Computed values

Calculations on monoclinic InPO3 [#4] with HSE yield a computed lowest direct bandgap of 3.34 eV.
Calculations on monoclinic HgLi2SiTe2S2 [#5] with derived from HSE06, and from the study of doping limits (r2SCAN, against HSE06's band edges) yield a width of the Fermi-level window between the doping limits of 0.47 eV.
With the study of a defect (r2SCAN, against HSE06's band edges), we obtain for the H interstitial in α-lanthanum metaborate a defect formation energy at mid-gap under the most favorable growth conditions of 1.75 eV.
Calculations on monoclinic AlCuSi2TeS5 [#3] with the study of doping limits (r2SCAN, against HSE06's band edges) yield a VBM-referenced Fermi energy at the hole-doping limit of 0.35 eV, an n-type doping limit (E_CBM − E_F) of 1.30 eV and a doping limit (lesser of n-type and p-type) of 0.35 eV.
With r²SCAN, we obtain for trigonal AuCu5CsP2 [#156] a ΔE_f of -0.12 eV per atom.
With r2SCAN+rVV10, against HSE06's band edges, we obtain for As on Se's site in CaCdSe2 [R-3m] a donor ionization energy ΔE_D from the conduction band edge of 2.15 eV, an acceptor transition level of the dopant relative to the valence-band maximum of 0.82 eV and a depth of the deepest CTL from the closest band edge of 0.82 eV.
With an optimally tuned hybrid (PBE-based, with a spin-orbit correction), we obtain for orthorhombic yttrium orthoaluminate [#62] an excess of the minimum direct energy gap over E_g as predicted by the optimally tuned hybrid of 0.00 eV.
Calculations on Ga-site As in monoclinic GaCaSiN3 [#9] with r2SCAN, against HSE06's band edges yield a donor ionization energy ΔE_D from the conduction band edge of 2.27 eV, an E_A − E_V of 3.69 eV and a depth of the deepest CTL from the closest band edge of 2.27 eV.
With r²SCAN, we obtain for La24OTe45I [Cm] a ΔE_f of -1.66 eV per atom.
Calculations on orthorhombic YInC2N4 [#60] with r²SCAN yield a magnetic moment per atom of 0.00 μ_B/atom.
With r2SCAN+rVV10, we obtain for orthorhombic CsGe2Ta8Te8 [#21] (no spin) a ΔE_f of -0.51 eV per atom.
With r²SCAN, we obtain for orthorhombic RhMg2B6 [#55] a ΔE_f of -0.30 eV per atom.
With r²SCAN, we obtain for monoclinic IrGe2 [#10] a computed VBM–CBM gap of 0.00 eV.
Calculations on a neutral missing O atom in monoclinic ZrPbCa2O6 [#14] with r²SCAN yield a vacancy-induced change in total magnetic moment of 0.00 Bohr magnetons.
Calculations on orthorhombic Mn2WVSi8 [#47] with r²SCAN yield a volume per atom of 12.2 Å³ per atom.
With r²SCAN, we obtain for Zn5InTe6 [P3m1] a density ρ of 5.72 g cm⁻³ and a cohesive energy of 2.47 eV per atom.
Calculations on monoclinic Ga4Nb2Ta7C6 [#10] with GGA-PBEsol yield a volume per atom of 13.3 Å³ per atom.
Calculations on orthorhombic ZnAg2F4 [#55] with GGA-PBEsol yield a density ρ of 6.55 g cm⁻³ and a formation energy ΔE_cp relative to the most competing phases of 18 meV atom⁻¹.
In the lab, V2O5 (Pmmn) shows a volume of 12.91 Å³/atom (diffraction). Calculations on tetragonal vanadium(V) oxide [#85] with HSE yield a volume per atom of 14.0 Å³ per atom.
Experimentally, BaHf0.5Ti0.5O3 (alloy, amorphous) has an optical gap of 4.6 eV (film, spectroscopic ellipsometry). With r2SCANh, we obtain for cubic ordered BaHf0.5Ti0.5O3 [#225] a computed lowest direct bandgap of 3.77 eV, a computed E_g (with SOC) of 3.74 eV, a density ρ of 7.34 g cm⁻³ and a formation energy ΔE_cp relative to the most competing phases of 4 meV atom⁻¹.
With r²SCAN, we obtain for the (010) surface of Sb2O5 [Pnma] (on: cation) (remark: with the H2O split) a H2O adsorption energy at a metal or metalloid cation site of -1.04 eV.
Calculations on a (11-20) slab of MgZn2-type Al2Hf with r²SCAN yield a surface energy γ of 1.72 J/m^2.
Calculations on tetragonal lanthanum dicarbide [#139] with r2SCAN+rVV10 yield a magnetic moment per atom of 0.00 μ_B/atom.
With a search for surface states (r2SCAN), we obtain for tetragonal HfBaN2 [#129] a semilocal-DFT surface bandgap of 1.30 eV.